Simulation summary

formula; symmetry; functional; remark; theoretical band gap [eV]; lab value
Ba2La2Nd2Mg3HfTa2O18; P-1; hybrid DFT (HSE06); 4f levels left out; 5.68; -
Mo3Cr3Ni4Mg2O24; Amm2; DFT (r2SCAN); -; 2.02; -
LaSbSiO6; P312; hybrid DFT (HSE06); -; 5.80; -
TaEu2PrO6; P21/c; hybrid DFT (HSE06); 4f levels left out; 2.24; -
gallium(II) sulfide (GaS); R-3m; r2SCANh; -; 2.78; GaS (3-layer polytype, R-3m): band gap 2.55 eV (film, room-temperature photoluminescence)
Nb3Au; Pm-3m; DFT (r2SCAN); -; 0.00; Nb3Au (A15, Pm-3n): band gap 0 eV (a metal, no gap)
MnSi4Te2; P-3m1; r2SCAN+rVV10; -; 0.00; -
rutile hafnium dioxide; -; an optimally tuned hybrid with spin-orbit coupling; -; 6.46; HfO2 (amorphous): band gap 5.7 eV (electron energy loss spectroscopy)
ScTeSe; P-1; hybrid DFT (HSE06); -; 0.70; -
Sn2Te5; R-3m; vdW-DF-cx; -; 0.00; -
nordenskiöldine (CaSnB2O6); -; DFT (r2SCAN); -; 4.73; -
HgZnTe2; I-42d; an optimally tuned hybrid with spin-orbit coupling; -; 0.92; -